First-principles data

- 2H-silver aluminum oxide, +2.25% uniaxial deformation along [1-100]: OFR2 atomic volume 11.1 Å3/atom [observed: unstrained AgAlO2 (P63/mmc): volume 11.09 Å³/atom (diffraction)]
- monoclinic Hf3FeCo2Pt6 [C2/m]: optB88-vdW (remark: doubtful: it includes the strain energy of another functional's geometry) E_form -0.82 eV per atom
- ScMo2Si2 [P4/mbm]: DFT-r2SCAN crystallographic density D_x 6.382 g/cc, average nearest-neighbor distance 2.554 angstrom, a-axis lattice constant 6.804 angstrom, unit-cell edge length c 3.294 angstrom, mean distance d_avg of the 6 nearest atoms from the Mo site 2.589 angstrom
- tetragonal Sr3PtO4 [I4/mmm]: DFT-PBEsol computed bandgap energy 1.88 eV